First-principles data

monoclinic MgVO2 [C2/m, no. 12], under uniaxial strain of +1% in the [100] direction / MACE-MPA-0+D3(BJ) (machine-learned potential) / mean atomic volume: 10.3 Å³/atom
rhombohedral ScNi [R-3m, no. 166] / LDA / mean atomic volume: 14.6 Å³/atom; vs measured: ScNi (Pm-3m): volume 15.94 Å³/atom (diffraction)